Simulation summary

r2SCAN+rVV10 run on strontium metavanadate (Pnma) finished: cell volume per atom = 12 A^3/atom; vs observed: volume = 12.49 Å³/atom (diffraction)
r2SCAN+rVV10 run on K4In14Bi9 (R3m) finished: cell volume per atom = 36 A^3/atom
r2SCAN+rVV10 run on Mg2SiSe4 (Pnma) finished: cell volume per atom = 23 A^3/atom
r²SCAN run on Al3BS6 (P1) finished: cell volume per atom = 20 A^3/atom
r²SCAN run on Sr2Pb (P63/mmc) finished: cell volume per atom = 37 A^3/atom; vs observed: Sr2Pb (Pnma): volume = 38.47 Å³/atom (diffraction)
r²SCAN run on Na3TlCl4 (Pm-3m) finished: cell volume per atom = 26 A^3/atom
r²SCAN run on La2ScBi3Te2 (I4/mmm) finished: cell volume per atom = 32 A^3/atom
r2SCAN+rVV10 run on antiperovskite Mg3AsN finished: cell volume per atom = 15 A^3/atom
vdW-DF3-opt2 run on LaCdO2I (Cmc21) finished: cell volume per atom = 24 A^3/atom
GGA-PBE run on Li2PbO2 (Fdd2) finished: cell volume per atom = 13 A^3/atom
r²SCAN run on NaAu2As2 (Cmcm) finished: cell volume per atom = 25 A^3/atom
r2SCAN+rVV10 run on dipotassium disilicate (P63) finished: cell volume per atom = 17 A^3/atom; vs observed: K2Si2O5 (Cc): volume = 15.15 Å³/atom (150 K, diffraction)